Calculated properties

GGA-PBEsol run on InBi in P4/mmm, at 4 GPa (remark: doubtful) finished: mean Fermi velocity = 9.202 10⁵ m/s
HSE run on tetragonal FeSbO4 in I4_1md, -1.2% (001) biaxial strain finished: lattice constant a = 6.465 Å, lattice constant c = 6.216 Å, density = 6.177 g/cm³, mean distance to the nearest neighbour = 1.964 Å, shortest distance from Fe to its first shell of neighbours = 1.957 Å, longest distance from Fe to its first shell of neighbours = 2.081 Å; vs measured: unstrained FeSbO4 (rutile, P42/mnm): density 6 g/cm³ (powder)
GGA-PBEsol run on FeNi2B in Pnma, +1.5% biaxial strain in the (001) plane finished: longest distance from Ni to its first shell of neighbours = 2.021 Å, strain normal to the (001) plane = -1.363 %
DFT-LDA run on triclinic CH3N3O2S in P-1, uniaxially strained by +1% along [001] finished: electron effective mass = 6.11 electron masses
vdW-DF-C09 run on OsS2Br12 in C2/m finished: largest spin moment on one atom = 1.224 μB
r²SCAN run on monoclinic CuMoO4 in C2/c finished: largest spin moment on one atom = 0.668 μB
DD-r2SCANH run on hexagonal RbGaAsH in P6_3mc finished: calculated smallest direct gap = 1.952 eV
SevenNet-l3i5 (machine-learned potential) run on monoclinic Lu6O3N2 in C2/m finished: shear modulus (Hill average) = 70.35 GPa, Young's modulus (Hill average) = 178.8 GPa, Poisson's ratio (Hill average) = 0.271, longitudinal speed of sound in a polycrystal = 4.322 km/s, transverse speed of sound in a polycrystal = 2.422 km/s, elastic Debye temperature = 331.6 K
EAM (force field) run on CuAl in Pm-3m finished: volume = 11.5 Å³ per atom; vs measured: CuAl (C2/m): volume 14.03 Å³/atom (diffraction)
r2SCANh run on triclinic Cd2HgSnTe4 in P1 finished: calculated band gap = 1.04 eV
GGA-PBEsol run on monoclinic Na2AlFeO4 in P2/m finished: formation energy = -2.01 eV per atom
r²SCAN run on Ni3PtAu2Cu9 in Cm (remark: doubtful) finished: volume = 12.6 Å³ per atom
LAK run on trigonal PbMg2Cl6 in P-31m finished: median energy of the optical transitions = 9.937 eV
GGA-PBEsol run on cubic MnPdNi4 in F-43m, parallel magnetic moments finished: magnetic moment = 0.95 μB per atom
r²SCAN run on tetragonal Ir2CoAl4 in P4/mmm, keeping the Cu2CoAl4 lattice finished: elastic constant C13 = 195.1 GPa, elastic constant C33 = 292.2 GPa, elastic constant C44 = 99.85 GPa, largest spin moment on one atom = 0.756 μB, Poisson's ratio (Hill average) = 0.342, longitudinal speed of sound in a polycrystal = 5.821 km/s
SevenNet-l3i5 (machine-learned potential) run on tetragonal Fe4IrCoSi2 in P-4m2 (remark: without LO-TO splitting) finished: highest zone-center phonon = 354 cm⁻¹